Relaxed structures from a DFT study of interstitial Si in Sb2Se3 (Pnma)

They can include metastable forms and reference structures, such as a clean host or a free molecule. Learned potentials proposed many of the starting structures, and made any amorphous part.

A periodic cell (24 Sb, 36 Se and 1 Si atoms, charge +4), relaxed in r2SCAN+rVV10 with forces of up to 0.12 eV/Å left:
61
Lattice="0 0 -11.609 0 -11.9659 0 -12.0115 0 0" pbc="T T T"
Sb -4.267 -8.963 -11.054
Sb -4.283 -4.935 -11.124
Sb -4.287 -0.929 -11.119
Se -10.473 -8.951 -11.013
Se -10.487 -1.036 -11.025
Se -10.525 -4.98 -10.872
Se -6.676 -8.933 -10.123
Se -6.657 -4.971 -10.076
Se -6.673 -0.991 -10.12
Sb -11.831 -10.97 -10.001
Sb -11.734 -7.012 -9.59
Sb -11.739 -2.943 -9.552
Se -3.435 -2.962 -9.365
Se -3.478 -10.935 -9.344
Se -3.436 -6.961 -9.331
Se -9.467 -6.931 -8.1
Se -9.475 -3.037 -8.07
Se -9.622 -11.005 -7.962
Sb -5.6 -6.908 -7.756
Sb -5.596 -2.954 -7.797
Sb -5.666 -10.909 -7.646
Se -0.537 -9.036 -7.253
Se -0.661 -4.976 -7.261
Se -0.735 -0.936 -7.331
Si -11.554 -11.064 -6.812
Se -4.44 -8.926 -6.371
Se -4.482 -4.915 -6.373
Se -4.444 -0.928 -6.393
Sb -10.246 -5.008 -6.302
Sb -9.948 -8.558 -6.035
Sb -9.767 -1.492 -5.922
Sb -1.723 -3.007 -5.29
Se -7.545 -10.984 -5.195
Se -7.559 -7.052 -5.189
Sb -1.751 -6.929 -5.246
Se -7.545 -2.923 -5.228
Sb -2.122 -10.951 -5.015
Se -11.437 -10.992 -4.489
Se -11.304 -6.929 -4.292
Se -11.294 -3.047 -4.282
Sb -6.385 -9.002 -3.788
Sb -6.368 -0.956 -3.766
Sb -6.476 -5.042 -3.528
Se -2.407 -4.969 -3.5
Se -2.527 -8.893 -3.366
Se -2.534 -1.051 -3.39
Se -8.583 -8.983 -2.252
Se -8.69 -4.968 -2.186
Se -8.57 -0.984 -2.249
Sb -0.222 -8.878 -1.914
Sb -0.243 -1.032 -1.922
Sb -0.212 -4.949 -1.752
Se -5.452 -6.905 -1.606
Se -5.386 -10.958 -1.527
Se -5.423 -3.031 -1.543
Se -1.491 -10.919 -0.665
Se -1.503 -6.942 -0.585
Se -1.527 -2.951 -0.597
Sb -7.756 -10.961 -0.459
Sb -7.776 -7.014 -0.415
Sb -7.762 -2.954 -0.391

A periodic cell (24 Sb, 36 Se and 1 Si atoms), relaxed in r2SCAN+rVV10 with forces of up to 0.10 eV/Å left:
61
Lattice="0 0 -11.609 0 -11.9659 0 -12.0115 0 0" pbc="T T T"
Sb -4.319 -0.991 -11.281
Sb -4.305 -8.941 -11.21
Sb -4.34 -4.971 -11.192
Se -10.517 -8.986 -10.997
Se -10.508 -5.02 -11.022
Se -10.581 -1.047 -10.878
Se -6.676 -8.986 -10.161
Se -6.73 -5.022 -10.11
Se -6.89 -1.003 -10.046
Sb -11.684 -6.989 -9.688
Se -3.433 -10.979 -9.464
Sb -11.795 -3.127 -9.516
Sb -11.77 -10.96 -9.439
Se -3.469 -7.004 -9.401
Se -3.5 -2.989 -9.433
Se -9.525 -10.977 -8.105
Se -9.539 -7.002 -8.097
Se -9.564 -3.025 -8.128
Sb -5.628 -10.978 -7.911
Sb -5.701 -2.961 -7.916
Sb -5.633 -6.966 -7.815
Se -0.652 -1.003 -7.386
Se -0.678 -9.035 -7.337
Se -0.666 -4.975 -7.334
Se -4.481 -8.984 -6.479
Se -4.507 -4.939 -6.49
Se -4.513 -0.993 -6.507
Sb -10.266 -8.989 -6.284
Sb -10.292 -5.012 -6.252
Sb -10.297 -1.044 -6.26
Sb -1.759 -10.863 -5.386
Sb -1.809 -6.957 -5.379
Sb -1.745 -3.023 -5.369
Se -7.585 -11.027 -5.261
Se -7.555 -7.04 -5.257
Se -7.605 -3.048 -5.261
Se -11.366 -6.986 -4.48
Se -11.374 -10.99 -4.436
Se -11.375 -2.953 -4.348
Sb -6.386 -1.056 -3.955
Sb -6.402 -9.036 -3.874
Sb -6.43 -5.031 -3.878
Se -2.414 -8.91 -3.581
Se -2.45 -5.017 -3.604
Se -2.741 -1.099 -3.553
Se -8.585 -9.017 -2.325
Se -8.588 -5.002 -2.3
Se -8.522 -1.056 -2.27
Sb -0.213 -5.035 -2.01
Sb -0.177 -8.74 -1.871
Se -5.396 -11.001 -1.559
Se -5.416 -6.998 -1.593
Sb -11.58 -0.268 -1.603
Se -5.398 -3.004 -1.507
Si -1.982 -1.278 -1.369
Se -1.512 -10.649 -0.688
Se -1.535 -6.884 -0.652
Sb -7.813 -7.017 -0.565
Se -1.657 -3.423 -0.565
Sb -7.757 -11.037 -0.442
Sb -7.749 -2.998 -0.362

A periodic cell (48 Sb, 72 Se and 1 Si atoms), relaxed in r2SCAN+rVV10:
121
Lattice="0 11.9659 11.609 0 11.9659 -11.609 -12.0115 0 11.609" pbc="T T T"
Se -0.553 10.971 -7.428
Se -0.534 14.949 -7.409
Sb -1.714 8.976 -5.408
Sb -1.717 12.948 -5.38
Sb -6.313 10.949 -3.872
Se -2.491 7.082 -3.565
Se -2.483 10.973 -3.61
Se -2.492 14.882 -3.587
Se -8.469 10.924 -2.261
Sb -0.329 10.98 -1.97
Sb -0.319 14.839 -1.995
Sb -0.216 18.731 -2.026
Sb -0.239 3.31 -1.857
Sb -0.326 7.125 -1.942
Se -5.348 8.951 -1.475
Se -5.372 12.949 -1.501
Se -5.387 16.93 -1.518
Se -1.492 16.794 -0.669
Se -1.548 5.211 -0.592
Se -1.576 9.055 -0.631
Se -1.564 12.91 -0.643
Se -1.606 20.355 -0.496
Sb -7.728 8.955 -0.427
Sb -7.745 12.945 -0.443
Sb -4.285 6.993 0.468
Sb -4.279 10.971 0.458
Sb -4.282 14.957 0.451
Sb -4.318 18.93 0.473
Se -10.459 10.917 0.774
Se -6.651 6.972 1.524
Se -6.656 10.961 1.51
Se -6.657 14.939 1.491
Sb -11.638 13.103 2.208
Se -3.461 20.925 2.223
Se -3.455 4.989 2.283
Se -3.476 8.986 2.264
Se -3.475 12.957 2.254
Se -3.456 16.918 2.259
Se -9.441 8.943 3.478
Se -9.383 12.999 3.524
Se -9.451 17.066 3.601
Sb -5.655 20.957 3.745
Sb -5.637 8.971 3.842
Sb -5.616 16.935 3.842
Sb -5.633 4.981 3.851
Sb -5.625 12.958 3.851
Se -0.603 18.92 4.239
Se -0.658 7.027 4.408
Se -0.692 10.988 4.423
Se -0.717 14.924 4.414
Se -4.466 2.972 5.177
Se -4.455 6.981 5.205
Se -4.468 10.962 5.202
Se -4.438 14.932 5.215
Se -4.468 18.944 5.163
Se -4.461 22.913 5.155
Sb -10.236 6.915 5.326
Sb -10.211 10.935 5.33
Sb -10.183 15.001 5.349
Sb -10.284 19.028 5.475
Sb -1.754 4.998 6.236
Sb -1.728 13.087 6.263
Sb -1.769 16.992 6.291
Se -7.534 0.967 6.417
Se -7.537 4.974 6.429
Se -7.563 8.973 6.445
Sb -1.74 8.977 6.378
Se -7.505 16.927 6.434
Se -7.531 20.921 6.421
Se -7.535 12.952 6.461
Se -11.346 5.088 7.236
Se -11.314 8.994 7.189
Se -11.313 12.931 7.201
Se -11.357 16.856 7.241
Sb -6.353 2.968 7.785
Sb -6.409 6.968 7.831
Sb -6.388 10.948 7.838
Sb -6.353 14.933 7.841
Sb -6.334 18.932 7.772
Se -2.472 6.844 8.073
Se -2.443 15.094 8.111
Se -2.777 10.824 8.203
Se -8.537 2.962 9.345
Se -8.552 6.982 9.396
Se -8.533 10.952 9.441
Se -8.518 14.935 9.382
Se -8.508 18.927 9.353
Se -5.328 12.94 10.141
Se -5.35 16.943 10.125
Se -5.374 8.97 10.18
Si -1.952 10.537 10.347
Se -1.476 13.368 11.027
Sb -7.777 4.965 11.136
Sb -7.752 16.925 11.133
Sb -7.728 8.998 11.332
Sb -7.688 12.884 11.279
Sb -4.24 10.968 11.998
Sb -4.242 14.983 12.098
Se -10.449 14.849 12.224
Se -10.481 18.838 12.228
Se -10.45 3.137 12.292
Se -10.47 7.101 12.252
Se -10.533 10.972 12.251
Se -6.616 14.945 13.147
Se -6.705 6.951 13.18
Se -6.87 10.958 13.263
Sb -11.642 16.87 13.525
Sb -11.676 12.935 13.628
Sb -11.606 5.097 13.655
Sb -11.68 9.013 13.673
Sb -11.699 20.815 13.733
Se -3.396 12.957 13.847
Se -9.506 16.855 15.142
Se -9.537 9.011 15.246
Se -9.533 12.951 15.22
Sb -5.607 12.93 15.35
Sb -10.282 14.932 17.025
Sb -10.315 11.008 17.081
Se -11.378 13.024 18.913
Se -11.387 9.014 19.053
Sb -11.631 11.69 21.76

A periodic cell (24 Sb, 36 Se and 1 Si atoms), relaxed in r2SCAN+rVV10:
61
Lattice="0 0 -11.609 0 -11.9659 0 -12.0115 0 0" pbc="T T T"
Sb -4.313 -1.013 -11.157
Sb -4.329 -9.009 -11.133
Se -10.509 -5.03 -11.09
Sb -4.29 -5.019 -11.142
Se -10.568 -9.019 -11.033
Se -10.531 -1.164 -10.87
Se -6.719 -9.008 -10.067
Se -6.677 -4.997 -10.088
Se -6.691 -1.034 -10.113
Sb -11.72 -7.008 -9.708
Sb -11.808 -10.939 -9.537
Sb -11.748 -3.173 -9.424
Se -3.544 -11.004 -9.32
Se -3.502 -6.991 -9.342
Se -3.474 -3.003 -9.347
Se -9.466 -11 -8.261
Se -9.505 -6.945 -8.228
Se -9.471 -3.152 -8.122
Sb -5.686 -6.956 -7.798
Sb -5.629 -2.984 -7.762
Sb -5.7 -10.967 -7.739
Se -0.598 -8.96 -7.479
Se -0.583 -1.064 -7.455
Se -0.639 -5.028 -7.269
Sb -10.182 -8.969 -6.477
Se -4.524 -8.959 -6.425
Se -4.481 -4.978 -6.415
Sb -10.191 -1.025 -6.383
Se -4.478 -0.978 -6.365
Sb -10.236 -5.04 -6.219
Sb -1.705 -10.931 -5.513
Sb -1.646 -3.044 -5.382
Se -7.606 -11.026 -5.181
Se -7.575 -7.04 -5.19
Sb -1.734 -7.005 -5.245
Se -7.56 -3.057 -5.18
Se -11.222 -10.954 -4.734
Se -11.24 -2.966 -4.478
Se -11.311 -7.088 -4.37
Sb -6.425 -9.028 -3.815
Sb -6.366 -5.053 -3.823
Sb -6.402 -1.051 -3.834
Se -2.464 -9.077 -3.598
Se -2.425 -4.974 -3.567
Se -2.273 -0.881 -3.567
Se -8.551 -5.032 -2.272
Se -8.599 -9.005 -2.239
Se -8.592 -1.013 -2.248
Sb -0.181 -0.114 -2.19
Sb -0.36 -8.997 -1.777
Sb -0.22 -5.017 -1.844
Se -5.411 -10.983 -1.475
Se -5.386 -7.011 -1.492
Se -5.381 -3.008 -1.534
Si -11.388 -2.358 -1.151
Se -1.624 -6.96 -0.629
Se -1.558 -3.136 -0.544
Sb -7.775 -3.038 -0.481
Sb -7.789 -10.992 -0.418
Se -1.737 -10.811 -0.392
Sb -7.777 -7.01 -0.444

A periodic cell (24 Sb, 36 Se and 1 Si atoms), relaxed in r2SCAN+rVV10 with forces of up to 0.15 eV/Å left:
61
Lattice="0 0 -11.609 0 -11.9659 0 -12.0115 0 0" pbc="T T T"
Sb -4.262 -1.072 -11.098
Se -10.56 -8.962 -11.016
Sb -4.23 -8.95 -11.028
Se -10.584 -4.98 -11.015
Sb -4.255 -4.939 -11.028
Se -10.537 -1.004 -11.02
Se -6.691 -0.986 -10.095
Se -6.661 -4.95 -9.977
Se -6.632 -9.068 -9.948
Sb -11.799 -6.963 -9.671
Sb -11.77 -2.964 -9.676
Sb -11.71 -10.986 -9.626
Se -3.461 -11.088 -9.249
Se -3.487 -6.979 -9.205
Se -3.521 -2.973 -9.236
Se -9.519 -10.946 -8.114
Se -9.618 -6.965 -8.15
Se -9.585 -2.97 -8.135
Sb -5.687 -11.05 -7.878
Sb -5.777 -6.887 -7.846
Sb -5.775 -2.98 -7.623
Se -0.72 -4.934 -7.363
Se -0.678 -8.949 -7.343
Se -0.664 -0.934 -7.332
Se -4.494 -8.95 -6.54
Se -4.571 -4.999 -6.374
Sb -10.302 -8.958 -6.307
Sb -10.346 -4.993 -6.31
Se -4.522 -1.057 -6.322
Sb -10.251 -1.04 -6.306
Sb -1.714 -10.899 -5.381
Se -7.776 -7.019 -5.422
Sb -1.776 -6.871 -5.424
Sb -1.776 -2.889 -5.402
Se -7.74 -2.962 -5.336
Se -7.538 -11.039 -5.053
Se -11.402 -6.926 -4.393
Se -11.389 -2.96 -4.379
Se -11.358 -10.92 -4.325
Sb -5.293 -9.924 -4.167
Sb -6.466 -1.208 -3.953
Sb -6.447 -5.269 -3.861
Se -2.453 -8.857 -3.585
Se -2.557 -4.916 -3.609
Se -2.513 -0.94 -3.582
Si -6.714 -7.852 -3.474
Se -8.448 -8.778 -2.22
Se -8.55 -5.087 -2.157
Se -8.566 -1.069 -2.201
Sb -0.404 -4.916 -2.026
Sb -0.349 -0.924 -2.021
Sb -0.309 -8.892 -1.912
Se -5.321 -10.998 -1.376
Se -5.35 -3.083 -1.397
Se -5.331 -7.077 -1.123
Se -1.572 -10.891 -0.679
Se -1.616 -6.898 -0.677
Se -1.592 -2.913 -0.687
Sb -7.781 -3.05 -0.476
Sb -7.706 -11.046 -0.424
Sb -7.782 -6.991 -0.185

A periodic cell (24 Sb, 36 Se and 1 Si atoms, charge +1, atomic moments summing to 0.5 μB), relaxed in r2SCAN+rVV10 with forces of up to 0.11 eV/Å left:
61
Lattice="0 0 -11.609 0 -11.9659 0 -12.0115 0 0" pbc="T T T"
Sb -4.243 -8.863 -11.228
Sb -4.337 -0.931 -11.21
Sb -4.194 -4.911 -11.116
Se -10.37 -0.753 -11.097
Se -10.429 -8.98 -11.014
Se -10.453 -5.09 -10.945
Se -6.601 -8.928 -10.14
Se -6.611 -4.949 -10.106
Se -6.68 -0.953 -10.108
Sb -1.069 -0.083 -9.968
Si -10.799 -10.87 -9.804
Sb -11.7 -7.035 -9.604
Sb -11.795 -3.217 -9.595
Se -3.499 -10.859 -9.36
Se -3.432 -6.928 -9.352
Se -3.472 -2.942 -9.349
Se -9.57 -3.013 -8.068
Se -9.439 -10.966 -7.997
Se -9.501 -7.031 -8.034
Sb -5.622 -6.93 -7.802
Sb -5.657 -2.929 -7.805
Sb -5.73 -10.904 -7.506
Se -0.622 -5.018 -7.314
Se -0.655 -9.002 -7.246
Se -0.7 -1.028 -7.154
Se -4.43 -8.888 -6.373
Se -4.483 -4.91 -6.43
Se -4.424 -0.942 -6.417
Sb -10.227 -5.028 -6.287
Sb -10.31 -8.923 -6.16
Sb -10.297 -1.106 -6.2
Sb -1.75 -10.952 -5.358
Sb -1.748 -6.97 -5.401
Sb -1.787 -3.059 -5.291
Se -7.468 -10.972 -5.173
Se -7.523 -6.985 -5.186
Se -7.551 -2.972 -5.195
Se -11.372 -6.982 -4.314
Se -11.363 -3.018 -4.319
Se -11.395 -10.984 -4.25
Sb -6.388 -4.971 -3.855
Sb -6.325 -1.031 -3.782
Sb -6.326 -8.912 -3.744
Se -2.481 -8.927 -3.521
Se -2.478 -5.017 -3.485
Se -2.512 -1.035 -3.542
Se -8.531 -8.942 -2.272
Se -8.515 -0.952 -2.265
Se -8.531 -4.951 -2.24
Sb -0.282 -8.849 -2.088
Sb -0.293 -0.988 -2.113
Sb -0.302 -4.987 -1.9
Se -5.31 -10.93 -1.54
Se -5.336 -6.924 -1.528
Se -5.346 -2.949 -1.484
Se -1.577 -10.957 -0.78
Se -1.489 -6.959 -0.572
Se -1.451 -2.984 -0.605
Sb -7.722 -10.951 -0.474
Sb -7.707 -6.956 -0.434
Sb -7.729 -2.982 -0.422

A periodic cell (24 Sb, 36 Se and 1 Si atoms, charge +2), relaxed in r2SCAN+rVV10:
61
Lattice="0 0 -11.609 0 -11.9659 0 -12.0115 0 0" pbc="T T T"
Sb -4.3 -9.001 -11.209
Sb -4.34 -5.021 -11.197
Sb -4.329 -1.056 -11.173
Se -10.619 -9.015 -11
Se -10.558 -5.008 -11.025
Se -10.44 -1.022 -10.782
Se -6.691 -9.038 -10.162
Se -6.704 -5.057 -10.095
Se -6.707 -1.045 -10.102
Sb -11.773 -7.001 -9.719
Sb -11.775 -3.099 -9.615
Sb -11.766 -10.939 -9.474
Se -3.498 -11.029 -9.385
Se -3.511 -7.032 -9.388
Se -3.513 -3.035 -9.364
Se -9.603 -6.948 -8.116
Se -9.591 -3.016 -8.08
Se -9.553 -10.92 -8.041
Sb -5.691 -10.945 -7.875
Sb -5.718 -3.079 -7.888
Sb -5.652 -7.012 -7.784
Se -0.689 -8.948 -7.287
Se -0.718 -5.002 -7.28
Se -0.683 -0.975 -7.323
Se -4.561 -1.009 -6.468
Se -4.5 -9.007 -6.436
Se -4.522 -5.004 -6.444
Sb -10.268 -8.898 -6.312
Sb -10.321 -4.939 -6.262
Sb -10.323 -0.999 -6.225
Sb -1.769 -3.041 -5.479
Sb -1.782 -10.904 -5.442
Sb -1.858 -6.941 -5.321
Se -7.614 -3.095 -5.272
Se -7.618 -11.045 -5.226
Se -7.581 -7.058 -5.201
Se -11.401 -10.923 -4.401
Se -11.432 -2.96 -4.359
Se -11.486 -6.964 -4.221
Sb -6.289 -1.078 -4.175
Sb -6.41 -9.042 -3.835
Sb -6.438 -5.056 -3.831
Se -2.612 -8.976 -3.574
Se -2.58 -4.926 -3.582
Se -2.62 -0.995 -3.629
Se -8.585 -9.037 -2.275
Se -8.623 -5.048 -2.271
Se -8.516 -1.163 -2.28
Sb -0.426 -8.826 -2.094
Sb -0.363 -4.904 -2.089
Si -1.206 -1.064 -1.865
Sb -10.879 -0.009 -1.66
Se -5.352 -11.024 -1.535
Se -5.429 -7.029 -1.531
Se -5.441 -3.051 -1.476
Se -1.579 -6.868 -0.701
Se -1.587 -11.077 -0.631
Se -1.621 -2.924 -0.621
Sb -7.834 -7.064 -0.517
Sb -7.682 -11.021 -0.433
Sb -7.802 -3.128 -0.401

A periodic cell (48 Sb, 72 Se and 1 Si atoms, charge +2), relaxed in r2SCAN+rVV10:
121
Lattice="0 11.9659 11.609 0 11.9659 -11.609 -12.0115 0 11.609" pbc="T T T"
Se -0.61 10.997 -7.292
Se -0.603 14.998 -7.297
Sb -1.757 8.994 -5.336
Sb -1.737 12.997 -5.342
Sb -6.185 10.955 -4.188
Se -2.532 7.028 -3.538
Se -2.509 10.994 -3.549
Se -2.511 14.968 -3.525
Se -8.438 10.827 -2.25
Sb -0.371 3.09 -2.126
Sb -0.298 18.995 -2.102
Sb -0.337 7.015 -1.969
Sb -0.328 10.989 -1.973
Sb -0.323 14.994 -1.959
Se -5.291 12.949 -1.51
Se -5.349 16.965 -1.493
Se -5.376 8.963 -1.448
Se -1.529 5.017 -0.664
Se -1.492 17.022 -0.662
Se -1.535 9.017 -0.622
Se -1.521 12.983 -0.624
Se -1.532 21.002 -0.602
Sb -7.61 12.972 -0.37
Sb -7.73 8.884 -0.339
Sb -4.244 6.992 0.421
Sb -4.221 10.951 0.429
Sb -4.218 14.945 0.401
Sb -4.267 18.926 0.461
Se -10.341 10.999 0.86
Se -6.621 14.937 1.445
Se -6.616 6.947 1.509
Se -6.61 10.963 1.496
Se -3.456 8.964 2.246
Se -3.455 12.969 2.234
Sb -11.66 13.062 2.18
Se -3.473 16.925 2.247
Se -3.453 4.987 2.256
Se -3.462 20.95 2.286
Se -9.483 17.005 3.548
Se -9.489 8.983 3.575
Se -9.454 13.015 3.62
Sb -5.682 20.869 3.733
Sb -5.61 5.003 3.843
Sb -5.614 8.98 3.825
Sb -5.608 12.955 3.818
Sb -5.623 16.934 3.845
Se -0.636 6.99 4.342
Se -0.629 10.988 4.273
Se -0.651 14.982 4.334
Se -0.635 18.945 4.312
Se -4.464 2.996 5.183
Se -4.44 7 5.201
Se -4.434 10.973 5.169
Se -4.447 14.941 5.202
Se -4.474 18.923 5.176
Se -4.516 22.939 5.168
Sb -10.239 7.012 5.303
Sb -10.213 15.041 5.336
Sb -10.261 19.035 5.404
Sb -10.292 11.017 5.493
Sb -1.686 8.935 6.131
Sb -1.719 13.004 6.151
Sb -1.758 5.012 6.315
Sb -1.768 16.984 6.284
Se -7.57 1 6.434
Se -7.529 4.976 6.432
Se -7.537 8.974 6.42
Se -7.531 12.938 6.438
Se -7.526 16.936 6.445
Se -7.545 20.9 6.39
Se -11.366 8.989 7.288
Se -11.354 12.995 7.302
Se -11.412 4.966 7.396
Se -11.379 17.005 7.36
Sb -6.336 2.993 7.796
Sb -6.36 6.982 7.767
Sb -6.368 10.95 7.823
Sb -6.355 14.926 7.787
Sb -6.349 18.923 7.807
Se -2.52 7.027 8.044
Se -2.562 10.965 8.011
Se -2.565 14.947 8.026
Se -8.53 6.978 9.346
Se -8.502 2.988 9.366
Se -8.542 10.956 9.375
Se -8.527 14.938 9.359
Se -8.523 18.919 9.383
Si -1.15 10.924 9.785
Se -5.363 8.968 10.139
Se -5.366 12.948 10.134
Se -5.352 16.927 10.128
Se -1.586 12.85 11.008
Sb -7.76 4.959 11.12
Sb -7.753 16.919 11.14
Sb -7.749 8.94 11.167
Sb -7.744 12.941 11.174
Sb -4.283 10.967 12.092
Sb -4.254 14.976 12.084
Se -10.513 2.997 12.241
Se -10.462 7.005 12.2
Se -10.476 10.985 12.238
Se -10.475 14.974 12.209
Se -10.5 18.971 12.231
Se -6.636 6.974 13.148
Se -6.63 14.944 13.145
Se -6.665 10.959 13.153
Sb -11.689 12.985 13.546
Sb -11.686 16.972 13.52
Sb -11.627 5.006 13.559
Sb -11.675 8.982 13.554
Sb -11.689 20.894 13.686
Se -3.472 12.943 13.899
Se -9.494 8.976 15.137
Se -9.488 13.006 15.118
Se -9.5 16.971 15.112
Sb -5.684 13.037 15.356
Sb -10.24 10.991 16.909
Sb -10.227 14.988 16.896
Se -11.345 12.999 18.811
Se -11.356 9.033 18.869
Sb -10.787 11.96 21.585

A periodic cell (48 Sb and 72 Se atoms), relaxed in r2SCAN+rVV10:
120
Lattice="0 11.9659 11.609 0 11.9659 -11.609 -12.0115 0 11.609" pbc="T T T"
Se -0.634 10.976 -7.304
Se -0.637 14.96 -7.304
Sb -1.748 8.984 -5.37
Sb -1.748 12.974 -5.374
Sb -6.356 10.947 -3.852
Se -2.524 6.994 -3.562
Se -2.528 10.98 -3.562
Se -2.524 14.964 -3.568
Se -8.524 10.956 -2.26
Sb -0.354 2.996 -2
Sb -0.358 6.986 -1.995
Sb -0.362 10.977 -1.995
Sb -0.36 14.961 -1.995
Sb -0.356 18.947 -1.991
Se -5.354 8.961 -1.492
Se -5.357 12.965 -1.494
Se -5.364 16.944 -1.492
Se -1.531 4.996 -0.629
Se -1.536 8.985 -0.63
Se -1.539 12.974 -0.631
Se -1.536 16.959 -0.634
Se -1.538 20.946 -0.626
Sb -7.743 8.977 -0.462
Sb -7.746 12.927 -0.459
Sb -4.257 6.996 0.433
Sb -4.262 10.967 0.431
Sb -4.265 14.943 0.43
Sb -4.253 18.929 0.451
Se -10.457 10.973 0.63
Se -6.635 6.982 1.499
Se -6.645 10.963 1.479
Se -6.641 14.945 1.495
Sb -11.642 12.976 1.985
Se -3.478 8.982 2.246
Se -3.482 12.953 2.244
Se -3.467 20.935 2.247
Se -3.467 4.982 2.253
Se -3.47 16.948 2.252
Se -9.477 8.979 3.561
Se -9.482 12.967 3.558
Se -9.482 16.961 3.55
Sb -5.646 5.002 3.789
Sb -5.641 8.985 3.822
Sb -5.64 12.967 3.822
Sb -5.641 16.95 3.797
Sb -5.641 20.943 3.789
Se -0.636 6.984 4.304
Se -0.648 10.98 4.314
Se -0.647 14.969 4.316
Se -0.638 18.953 4.317
Se -4.479 2.998 5.182
Se -4.472 6.993 5.172
Se -4.464 10.976 5.189
Se -4.465 14.95 5.173
Se -4.477 18.945 5.18
Se -4.483 22.932 5.184
Sb -10.263 6.998 5.358
Sb -10.274 10.981 5.373
Sb -10.264 14.969 5.35
Sb -10.268 18.963 5.358
Sb -1.74 4.999 6.236
Sb -1.743 8.981 6.243
Sb -1.751 12.971 6.25
Sb -1.743 16.955 6.238
Se -7.553 0.98 6.425
Se -7.553 4.974 6.425
Se -7.546 8.963 6.431
Se -7.549 12.949 6.436
Se -7.553 16.932 6.426
Se -7.556 20.925 6.427
Se -11.377 4.991 7.3
Se -11.375 8.983 7.295
Se -11.374 12.971 7.287
Se -11.371 16.958 7.289
Sb -6.353 2.98 7.753
Sb -6.371 6.964 7.788
Sb -6.363 10.952 7.79
Sb -6.37 14.934 7.793
Sb -6.357 18.921 7.756
Se -2.527 6.986 8.05
Se -2.522 10.972 8.058
Se -2.532 14.963 8.056
Se -8.525 2.976 9.35
Se -8.533 6.967 9.358
Se -8.532 10.96 9.362
Se -8.53 14.951 9.363
Se -8.52 18.937 9.359
Sb -0.355 10.972 9.635
Se -5.364 8.969 10.114
Se -5.366 12.956 10.112
Se -5.356 16.95 10.123
Se -1.532 12.969 10.986
Sb -7.751 4.942 11.156
Sb -7.745 8.949 11.16
Sb -7.749 12.952 11.155
Sb -7.738 16.956 11.17
Sb -4.263 10.967 12.037
Sb -4.249 14.967 12.064
Se -10.466 2.996 12.231
Se -10.468 6.995 12.235
Se -10.47 10.982 12.229
Se -10.469 14.962 12.233
Se -10.462 18.949 12.236
Se -6.635 6.964 13.109
Se -6.631 10.959 13.105
Se -6.631 14.959 13.112
Sb -11.65 5 13.583
Sb -11.652 8.994 13.589
Sb -11.652 12.975 13.585
Sb -11.646 16.961 13.593
Sb -11.64 20.949 13.595
Se -3.464 12.959 13.86
Se -9.49 8.994 15.164
Se -9.495 12.978 15.167
Se -9.484 16.955 15.17
Sb -5.634 12.967 15.413
Sb -10.279 10.987 16.968
Sb -10.278 14.968 16.977
Se -11.37 8.985 18.898
Se -11.379 12.974 18.909

A periodic cell (24 Sb, 36 Se and 1 Si atoms, charge +1, atomic moments summing to 0.5 μB), relaxed in r2SCAN+rVV10 with forces of up to 0.16 eV/Å left:
61
Lattice="0 0 -11.609 0 -11.9659 0 -12.0115 0 0" pbc="T T T"
Sb -4.317 -9.007 -11.207
Sb -4.348 -5.036 -11.197
Sb -4.321 -1.048 -11.17
Se -10.57 -5 -11.056
Se -10.604 -8.98 -11.015
Se -10.47 -1.004 -10.843
Se -6.703 -9.038 -10.146
Se -6.715 -5.058 -10.089
Se -6.735 -1.054 -10.095
Sb -11.753 -6.974 -9.717
Sb -11.777 -3.112 -9.556
Sb -11.766 -10.965 -9.52
Se -3.531 -11.037 -9.369
Se -3.525 -7.031 -9.387
Se -3.517 -3.042 -9.359
Se -9.551 -10.928 -8.078
Se -9.577 -6.941 -8.138
Se -9.586 -3.029 -8.101
Sb -5.723 -10.948 -7.866
Sb -5.73 -3.078 -7.907
Sb -5.67 -7.013 -7.773
Se -0.67 -0.977 -7.36
Se -0.692 -8.938 -7.313
Se -0.69 -4.976 -7.312
Se -4.582 -1.01 -6.46
Se -4.504 -9.012 -6.436
Se -4.535 -4.998 -6.448
Sb -10.274 -8.894 -6.329
Sb -10.309 -1 -6.266
Sb -10.316 -4.986 -6.225
Sb -1.747 -3.034 -5.46
Sb -1.767 -10.864 -5.434
Sb -1.831 -6.926 -5.34
Se -7.624 -3.098 -5.259
Se -7.625 -11.044 -5.21
Se -7.572 -7.07 -5.195
Se -11.366 -10.925 -4.465
Se -11.406 -2.962 -4.37
Se -11.441 -6.946 -4.305
Sb -6.295 -1.084 -4.163
Sb -6.388 -9.056 -3.828
Sb -6.428 -5.049 -3.83
Se -2.505 -8.947 -3.565
Se -2.567 -4.932 -3.586
Se -2.602 -0.985 -3.626
Se -8.576 -9.037 -2.282
Se -8.622 -5.053 -2.278
Se -8.548 -1.132 -2.266
Sb -0.303 -8.768 -2.028
Sb -0.363 -4.932 -2.032
Si -1.229 -1.078 -1.823
Sb -10.935 -11.899 -1.669
Se -5.36 -11.028 -1.522
Se -5.438 -7.033 -1.515
Se -5.455 -3.053 -1.479
Se -1.608 -6.874 -0.676
Se -1.622 -2.964 -0.617
Se -1.672 -11.18 -0.545
Sb -7.862 -7.072 -0.523
Sb -7.702 -11.048 -0.417
Sb -7.816 -3.12 -0.392
